Simulation summary

According to r2SCAN, GdFeO3-type ErAlO3 has an electronic contribution to the dielectric constant of 3.78, a lowest Γ-point optical vibrational wavenumber of 100 cm^-1, an ω_max(Γ) with LO–TO splitting of 763 cm^-1 and an average frequency of the IR-active modes of 260 cm^-1.

At the r2SCAN level, AgBiS2 (R-3m) shows an electronic contribution to the dielectric constant of 15.01.

Experiment gives PbZrO3 (Pbam) an electronic permittivity of 4.8. According to r2SCAN, PbZrO3 (R3c, No. 161) has an electronic contribution to the dielectric constant of 5.51, a lowest Γ-point optical vibrational wavenumber of 52 cm^-1 and an ω_max(Γ) with LO–TO splitting of 786 cm^-1.

According to r2SCAN, YOBr (P4/nmm, No. 129) has an electronic contribution to the dielectric constant of 3.78, a lowest Γ-point optical vibrational wavenumber of 66 cm^-1, an ω_max(Γ) with LO–TO splitting of 597 cm^-1 and an average frequency of the IR-active modes of 89 cm^-1.

According to r2SCAN, KLi5Se3 (Amm2, No. 38) has an electronic contribution to the dielectric constant of 3.87.

According to r2SCAN, LiAl(CN2)2 (Pnnm, No. 58) has an electronic contribution to the dielectric constant of 3.49.

According to r2SCAN, LiInTe2 (I222, No. 23) has an electronic contribution to the dielectric constant of 7.37.

At the r2SCAN level, SrAlSiH (P3m1) shows an electronic contribution to the dielectric constant of 11.29, a lowest Γ-point optical vibrational wavenumber of 152 cm^-1, an ω_max(Γ) with LO–TO splitting of 1352 cm^-1 and an average frequency of the IR-active modes of 205 cm^-1.

At the r2SCAN level, NaLiBr2 (Pmn21) shows an electronic contribution to the dielectric constant of 2.52, a lowest Γ-point optical vibrational wavenumber of 23 cm^-1, an ω_max(Γ) with LO–TO splitting of 343 cm^-1 and an average frequency of the IR-active modes of 110 cm^-1.

As measured, KNaNb2O6 (alloy, Amm2) has an electronic permittivity of 4.8 (99% dense, 295 K, oscillator fit to infrared reflectivity and THz spectra). At the r2SCAN level, KNaNb2O6 (R3, No. 146) shows an electronic contribution to the dielectric constant of 4.91.

According to r2SCAN, LiSb5S8 (P-1, No. 2) has an electronic contribution to the dielectric constant of 9.63.

According to r2SCAN, Cs2LiAlCl6 (Fm-3m) has an electronic contribution to the dielectric constant of 2.92.

As measured, BN (P63/mmc) has an electronic permittivity of 4.95 (hexagonal (hBN), in the basal plane, optical measurements). At the r2SCAN level, h-BN (P63/mmc) shows an electronic contribution to the dielectric constant of 3.84.

At the r2SCAN level, Na2Al2O(BO3)2 (C2, No. 5) shows an electronic contribution to the dielectric constant of 2.39, a min. optical phonon freq. of 37 cm^-1 and an ω_max(Γ) with LO–TO splitting of 1421 cm^-1.

According to r2SCAN, La2NSeF (I-4m2) has an electronic contribution to the dielectric constant of 6.32, a lowest Γ-point optical vibrational wavenumber of 60 cm^-1 and an ω_max(Γ) with LO–TO splitting of 550 cm^-1.

At the r2SCAN level, Sr5(AsO4)3Cl (P63/m, No. 176) shows an electronic contribution to the dielectric constant of 2.98, a lowest Γ-point optical vibrational wavenumber of 52 cm^-1 and an ω_max(Γ) with LO–TO splitting of 881 cm^-1.

At the r2SCAN level, InTeBr (P21/c, No. 14) shows an electronic contribution to the dielectric constant of 5.82.

According to r2SCAN, SrNpN3 (Ibam, No. 72) has an electronic contribution to the dielectric constant of 12.14, a min. optical phonon freq. of -25 cm^-1 and an ω_max(Γ) with LO–TO splitting of 862 cm^-1.

At the r2SCAN level, Ba5Zr5Ge2S19 (C2/m, No. 12) shows an electronic contribution to the dielectric constant of 7.85.

According to r2SCAN, Ca7Mg5Te4O24 (R3, No. 146) has an electronic contribution to the dielectric constant of 3.43, a lowest Γ-point optical vibrational wavenumber of 53 cm^-1, an ω_max(Γ) with LO–TO splitting of 789 cm^-1 and an average frequency of the IR-active modes of 104 cm^-1.

At the r2SCAN level, PbBrF (P4/nmm) shows an electronic contribution to the dielectric constant of 4.92.

At the r2SCAN level, Bi4O7 (P-1, No. 2) shows an electronic contribution to the dielectric constant of 6.16.

According to r2SCAN, LiScO2 (I41/amd, No. 141) has an electronic contribution to the dielectric constant of 3.94, a min. optical phonon freq. of 150 cm^-1, an ω_max(Γ) with LO–TO splitting of 768 cm^-1 and a frequency ω for in-phase motion of lithium and its periodic copies of 347 cm^-1.

At the r2SCAN level, Cd(IO3)2 (Pca21) shows an electronic contribution to the dielectric constant of 4.06, a lowest Γ-point optical vibrational wavenumber of 34 cm^-1, an ω_max(Γ) with LO–TO splitting of 814 cm^-1, an average frequency of the IR-active modes of 91 cm^-1 and a lattice contribution to the static permittivity of 7.3.